Ag3(NO3)2(SCN) (P-1): theory against experiment

Density. Calculations give 4.33 g/cm³ with r²SCAN. Measurements give 4.4 g/cm³ (single crystal, X-ray density, X-ray diffraction).

Volume. Calculations give 13.84 Å³/atom with r²SCAN. In the lab it is 14.09 Å³/atom (293 K, diffraction).